GFN1-xTB (tight binding) run on AlB₃NAs₃ (#6) finished: atomic volume = 13.4 A^3/atom
PBEsol run on TlMgYCl₆ (#149) finished: static ε_r = 9.0
BEEF-vdW run on chalcopyrite zinc silicon nitride, +2.4% biaxial strain in the (001) plane finished: energy relative to the unstrained structure = 9.442 meV/atom, mean in-plane normal stress in the tension-positive convention = 5.881 GPa
r2SCAN run on CaMgSn (#62) finished: mass density = 3.766 g/cm³, average nearest-neighbor distance = 3.025 angstrom, cell parameter a = 7.870 angstrom, lattice parameter b = 4.698 angstrom, c lattice constant = 8.735 angstrom, mean Sn-site bond distance (CN = 9) = 3.158 angstrom; vs observed: a = 7.86, b = 4.66, c = 8.74 Å (diffraction, on the paper's own axes)